Y-Ni-Pt compound YNi2Pt3 [Cmmm, No. 65] | vdW-DF-cx | net magnetic moment μ: 0.00 μB/atom
MnPSe3 [C2/m, No. 12], 2D sheet, 2 layers thick | rev-vdW-DF2 | net magnetic moment μ: 0.91 μB/atom
RuCoNi [P21/m], (010) surface, 3.8 Å film | vdW-DF | net magnetic moment μ: 0.70 μB/atom
Co2C (cobalt carbide) [Pnnm, No. 58], (100) slab, film 6.5 angstroms in thickness | r2SCAN | net magnetic moment μ: 0.49 μB/atom
Fe3Co [Cmmm], (010) surface, 4.0 Å film | LDA | net magnetic moment μ: 2.38 μB/atom
Ca-Mn-Bi compound CaMnBi2 [P4/nmm, No. 129], (100) slab, film 9.0 angstroms in thickness | r2SCAN (remark: not the ground state) | net magnetic moment μ: 0.95 μB/atom
YMoSe3 (yttrium molybdenum selenide) [P3m1, No. 156], 2D sheet, 2 layers thick | PBE+rVV10L | net magnetic moment μ: 0.24 μB/atom
HfCoNiSi2 [I-4m2] | PBE | net magnetic moment μ: 0.13 μB/atom
MnBiInTe4 (manganese bismuth indium telluride) [R3m, No. 160], 2D sheet, 1L | PBE+D3(BJ) | net magnetic moment μ: 0.71 μB/atom
Co-Pd compound Co3Pd [Imm2, No. 44], (100) slab, film 3.9 angstroms in thickness | LDA | net magnetic moment μ: 1.47 μB/atom
Pt-Ni compound PtNi6 [C2/m, No. 12], (100) slab, film 15.0 angstroms in thickness | PBE | net magnetic moment μ: 0.62 μB/atom
NaLi5MnCl8 [Immm] | HSE06 | net magnetic moment μ: 0.33 μB/atom
CsCrS2 (cesium chromium sulfide) [R-3m, No. 166] | LDA | net magnetic moment μ: 0.75 μB/atom
HfVSe4 [P2/m], sheet, 1 layer | PBE+D3(BJ) | net magnetic moment μ: 0.19 μB/atom
Ni-Fe compound Ni3Fe [I4/mmm, No. 139] | PBE | net magnetic moment μ: 1.15 μB/atom; vs experiment: Ni3Fe (Pm-3m): saturation moment per atom = 1.183 μB (magnetic induction)
L10 NiPt [P4/mmm] | WC | net magnetic moment μ: 0.51 μB/atom; vs experiment: NiPt (disordered, Fm-3m): saturation moment per atom = 0.25 μB (disordered, vibrating sample magnetometer)